InAlO3 (space group R3c) / PBE / Voigt–Reuss–Hill shear modulus 94.08 GPa / E_Hill 237.8 GPa / elastic stiffness coefficient c11 350.9 GPa / elastic stiffness coefficient c12 143.4 GPa / elastic stiffness coefficient c13 81.40 GPa
orthorhombic EuMo2Fe10 (space group Immm) / PBE+U / lattice parameter a 4.715 Å / b-axis lattice constant 8.599 Å / lattice parameter c 8.661 Å
8H-ZnS, biaxially strained by +1.2% in the (0001) plane / r2SCAN / ε_zz (z normal to the (0001) plane) -0.648 %
orthorhombic CsSnClI2 (space group Pmmm) / PBE+D3(BJ) / formation energy per atom -1.48 eV per atom
Fe7Co6Ni (space group P2/m) / WC / near-Fermi-level density of states (DOS, window half-width ≈ 0.4 eV) 0.842 states/eV per atom / spin polarization near the Fermi level -62.24 % / largest atomic spin magnetic moment 2.807 Bohr magnetons
cubic Ba2ZrPbO6 (space group Fm-3m), biaxially strained by -3% in the (001) plane / PET-OMat-S (machine-learned potential) / volume 15.1 Å³/atom
tetragonal TiNbPt4Al2 (space group P4/mmm) / PET-OMat-S (machine-learned potential) / elastic stiffness coefficient c44 58.72 GPa
monoclinic TiSiO4 (space group C2), biaxially strained by +2% in the (001) plane / PBEsol (remark: doubtful) / m_e* 7.10 m0
B-Ta2O5 / vdW-DF-cx / volume 11.9 Å³/atom; vs experimental value: Ta2O5 (Pmmm): volume = 12.73 Å³/atom (diffraction)
hexagonal Li2AgSbO4 (space group P-6m2) / PET-MAD-S 1.6 (machine-learned potential) / volume 13.2 Å³/atom
hexagonal LaRu3GeSi (space group P6_3/mmc) / PBE / near-Fermi-level density of states (DOS, window half-width ≈ 0.4 eV) 0.868 states/eV per atom
NbMoCo6 (space group P-6m2) / LDA (VWN) / near-Fermi-level density of states (DOS, window half-width ≈ 0.2 eV) 1.034 states/eV per atom / largest atomic spin magnetic moment 0.000 Bohr magnetons
Ga2SeTe2, 2D sheet, in the Sc2SeTe2 lattice / PBE / E_vac − E_F 5.32 eV
B1 MgS / PBEsol / compression modulus 78 GPa; vs experimental value: bulk modulus = 78.9 GPa (powder, high-pressure equation of state)
monoclinic GaAl5Sb3As3 (space group Pm), +1.5% strain along [001], no Poisson relaxation / PBE / computed smallest direct gap 0.552 eV
α-Pt2Si, biaxially strained by -1% in the (001) plane / PBEsol / volume 15.2 Å³/atom; vs experimental value: unstrained Pt2Si (I4/mmm): volume = 15.49 Å³/atom (diffraction)